Computed values

At the rev-vdW-DF2 level, Al4In2Te5Se (Cm) shows an average volume per atom of 32 Å³ per atom. At the r2SCAN+rVV10 level, Hf2ZrNi (P4/mmm) shows an average volume per atom of 19 Å³ per atom. At the r2SCAN meta-GGA level, Ni2Ru6Sc3Y (R3m) shows an average volume per atom of 16 Å³ per atom. At the GGA-PBEsol level, TaZn2N3 (Cmc21) shows an average volume per atom of 12 Å³ per atom. At the GGA-PBEsol level, Cs2GeF2Cl4 (I4/mmm) shows an average volume per atom of 27 Å³ per atom. At the EAM (force field) level, Ti7FeCo5 (Cm) (remark: doubtful: it relaxed to a cell whose proportions differ from the given one's by over 8%) shows an average volume per atom of 14 Å³ per atom. According to SOGGA11, CoY6Sb2 (P-62m) has an average volume per atom of 28 Å³ per atom. At the GGA-PBEsol level, AlCo4Ti3 (Fmmm) shows an average volume per atom of 12 Å³ per atom. According to SevenNet-l3i5 (machine-learned potential), SiGeBi6O14 (C2) has an average volume per atom of 14 Å³ per atom. According to EAM (force field), PtPdTa8 (P-1) has an average volume per atom of 18 Å³ per atom. According to EAM (force field), Ti6Mo2Al3Co (Cmmm) has an average volume per atom of 17 Å³ per atom. According to GGA-PBEsol, Lu2SbPO8 (P-42m) has an average volume per atom of 11 Å³ per atom. According to DFT-LDA, Sc5SiSe4 (I4/m) has an average volume per atom of 19 Å³ per atom. At the r2SCAN meta-GGA level, AlZn2AgSe4 (I-42m) shows an average volume per atom of 24 Å³ per atom. At the MACE-MPA-0 (machine-learned potential) level, BiAg5Te6 (C2/m) shows an average volume per atom of 27 Å³ per atom. According to r2SCAN meta-GGA, W4Mn5Cr3Ge2Si2 (Fmm2) has an average volume per atom of 13 Å³ per atom. According to HSE06 hybrid DFT, H2InPO5 (P-1) has an average volume per atom of 10 Å³ per atom. Experiment gives it a volume of 10.28 Å³/atom (diffraction). According to MACE-MPA-0 (machine-learned potential), Rb2CuTaS4 (Fddd) has an average volume per atom of 30 Å³ per atom. Measurements on it find a volume of 28.19 Å³/atom (diffraction). At the r2SCAN meta-GGA level, Mo4W4Nb3 (C2/m) shows an average volume per atom of 16 Å³ per atom. According to HSE06 hybrid DFT, Cr3Pd (Pm-3n) has an average volume per atom of 12 Å³ per atom. At the PET-OMat-S (machine-learned potential) level, Nb2GaC (niobium gallium carbide) (R-3m) shows an average volume per atom of 15 Å³ per atom. According to GGA-PBEsol, Cu4Nb (I4/m) has an average volume per atom of 13 Å³ per atom. At the PET-OMat-S (machine-learned potential) level, Bi2CdZn3Na2K2Sb2 (Cm) shows an average volume per atom of 31 Å³ per atom. According to MACE-MPA-0 (machine-learned potential), Ta2Mo (P4/mmm) has an average volume per atom of 17 Å³ per atom.